Simulation summary

When AsFNa4 (R-3m, no. 166) is calculated with PET-MAD-S 1.6 (machine-learned potential) (remark: without LO-TO splitting), the maximum zone-center phonon frequency (no LO-TO splitting) is 424 cm-1.
When diamond cubic Si (Fd-3m) is calculated with PBE (remark: without LO-TO splitting), the maximum zone-center phonon frequency (no LO-TO splitting) is 508 cm-1. Experimentally, it has a highest zone-centre phonon of 520.2 cm⁻¹ (diamond, single crystal, 298 K, Raman scattering).
We ran PBE on BiInS2 (P3m1, no. 156) (remark: without LO-TO splitting) and found that its maximum zone-center phonon frequency (no LO-TO splitting) is 288 cm-1.
When HP3-silicon(IV) sulfide is calculated with PET-OMat-S (machine-learned potential) (remark: without LO-TO splitting), the maximum zone-center phonon frequency (no LO-TO splitting) is 528 cm-1. As measured, SiS2 (bulk chain structure of edge-sharing tetrahedra, Ibam) has a highest zone-centre phonon of 630 cm⁻¹ (Raman).